Simulation summary

1. Ta3W4Ag [Pm], +1% [010] uniaxial strain: PW91 electronic density of states near the Fermi level (within about 0.2 eV) 0.712 states/eV per atom
2. Cu [Fd-3m]: CHGNet 0.3.0 (machine-learned potential) minimum optical phonon frequency ω_min at the Γ point (imaginary modes negative) -101.2 cm⁻¹
3. RuCo [P3m1], +2% (0001) biaxial strain: DFT (PBEsol) electronic density of states near the Fermi level (within about 0.2 eV) 1.093 states/eV per atom, spin polarization ratio near the Fermi energy -3.35 %, largest on-site spin moment 1.444 Bohr magnetons, strain energy 16.31 meV atom⁻¹, average of the two in-plane principal stresses (tension taken as positive) 10.47 GPa
4. WMoS4 [P-6m2], +3% biaxial strain in the (0001) plane: PBE+D3(BJ) strain energy 26.14 meV atom⁻¹, average of the two in-plane principal stresses (tension taken as positive) 7.887 GPa
5. Ge7C [P3m1]: DFT (PBEsol) (remark: doubtful) electronic density of states near the Fermi level (within about 0.2 eV) 0.107 states/eV per atom
6. GaAlNSb [Pmm2]: DFT-LDA electronic density of states near the Fermi level (within about 0.2 eV) 0.307 states/eV per atom, mean Fermi speed 7.538 10⁵ m/s
7. theta-Al2O3 [C2/m]: MACE-MPA-0 (machine-learned potential) average volume per atom 10 Å3/atom [observed: volume = 9.37 Å³/atom (diffraction)]
8. NaCrO2 [C2/m]: r2SCANh calculated VBM–CBM gap 4.2 eV
9. Ge2SeTe, sheet, +6% biaxial strain in its plane: rev-vdW-DF2 IP 5.1 eV
10. ZrTiSi4 [F222], +0.8% (010) biaxial strain: r2SCAN meta-GGA longest Si–neighbour distance in the first coordination sphere 3.324 Å, out-of-plane strain ε⊥ for the (010) orientation -0.176 %
11. In4N2PSb [Cm], -1% biaxial strain in the (001) plane: DFT-LDA average volume per atom 21 Å3/atom
12. Tl4AgInH8 [Cmmm]: DFT (PBE) electronic density of states near the Fermi level (within about 0.4 eV) 0.209 states/eV per atom
13. Sn2SSe [P4/mmm], +0.8% [100] uniaxial strain: r2SCAN meta-GGA minimum optical phonon frequency ω_min at the Γ point (imaginary modes negative) -120.1 cm⁻¹
14. Sr3AsBi [Pm-3m]: r2SCAN+SOC isotropic aggregate VP 3.579 km/s, transverse wave speed cT in a polycrystalline solid 2.147 km/s, θD from elastic constants 206.3 K
15. NaBa6Sc [P-6m2]: SCAN electronic density of states near the Fermi level (within about 0.2 eV) 1.853 states/eV per atom
16. Hf3S5Se, 2D sheet: RPBE electron effective mass 0.45 m_0